When Hf6Sb2V (No. 157) is calculated with DFT (r2SCAN), the unit-cell edge length a is 7.674 angstrom and the c is 3.721 angstrom.
We ran DFT (r2SCAN) on B_N (next to 3 Hf and 3 Nb) in HfN3NbTi (No. 156) (1 out of 27) and found that its unit-cell edge length a is 3.128 angstrom, its c is 7.603 angstrom, its average distance from the dopant site to its 6 nearest neighbors is 2.203 angstrom and its per-atom volume change ΔV/V0 is 0.866 %.
When Mn_Ir in CaIr2Nb2 (No. 139) (1 out of 10) is calculated with DFT (r2SCAN), the unit-cell edge length a is 4.435 angstrom, the c is 10.34 angstrom, the average distance from the dopant site to its 5 nearest neighbors is 2.474 angstrom and the per-atom volume change ΔV/V0 is -1.249 %.
When Zn_Ga (site 2 of 2) in ordered Ga0.375Al0.625As (No. 25) (1 out of 6) is calculated with DFT (r2SCAN), the unit-cell edge length a is 3.986 angstrom, the unit-cell parameter b is 8.041 angstrom, the c is 11.39 angstrom, the average distance from the dopant site to its 4 nearest neighbors is 2.449 angstrom and the per-atom volume change ΔV/V0 is -0.104 %.
When Pt3S3Se5Ti (No. 8) is calculated with r2SCAN+D3(BJ), the unit-cell edge length a is 23.09 angstrom, the unit-cell parameter b is 3.605 angstrom and the c is 6.138 angstrom.
We ran DFT (r2SCAN) on Al2CaZn2 (No. 129) and found that its unit-cell edge length a is 4.159 angstrom, its c is 11.11 angstrom, its mass per unit volume is 3.887 g/cm³, its mean nearest-neighbour (NN) spacing is 2.669 angstrom and its smallest interatomic separation is 2.498 angstrom.
We ran DFT (PBEsol) on Sb_Cu in Ag2CuS4Si (No. 82) (1 out of 4) and found that its unit-cell edge length a is 5.548 angstrom, its c is 10.53 angstrom, its average distance from the dopant site to its 4 nearest neighbors is 2.605 angstrom and its per-atom volume change ΔV/V0 is 3.954 %.
Experimentally, Si (Cmcm) has a = 3.818, b = 10.692, c = 12.637 Å (powder X-ray diffraction, on the paper's own axes) and a density of 2.163 g/cm³ (Si24). We ran DFT (PBEsol) on open-framework Si (Si24) (No. 63) and found that its unit-cell edge length a is 3.824 angstrom, its unit-cell parameter b is 10.70 angstrom, its c is 12.65 angstrom, its mass per unit volume is 2.163 g/cm³, its mean nearest-neighbour (NN) spacing is 2.339 angstrom and its average distance between Si and its 4 nearest neighbours is 2.355 angstrom.
Experimentally, EuP2Ru2 (I4/mmm) has a = 4.029, c = 10.772 Å (X-ray diffraction). When EuP2Ru2 (No. 139) is calculated with DFT (PBEsol), the unit-cell edge length a is 4.024 angstrom and the c is 9.899 angstrom.
We ran DFT (r2SCAN) on B_C in CSc5 (No. 166) (1 out of 4) and found that its unit-cell edge length a is 3.343 angstrom, its c is 40.85 angstrom, its average distance from the dopant site to its 6 nearest neighbors is 2.333 angstrom and its per-atom volume change ΔV/V0 is 1.788 %.
When a film with its surfaces parallel to the (100) planes of BaBiCdF (ca. 9 Å thick, in the ordered crystal's own setting) is calculated with DFT (PBEsol), the unit-cell edge length a is 4.630 angstrom, the unit-cell parameter b is 9.645 angstrom, the mean nearest-neighbour (NN) spacing is 2.714 angstrom and the thickness t measured between outermost atomic centres is 7.426 angstrom.
When Bi2PtSe (No. 166) is calculated with DFT (r2SCAN), the unit-cell edge length a is 4.046 angstrom and the c is 21.51 angstrom.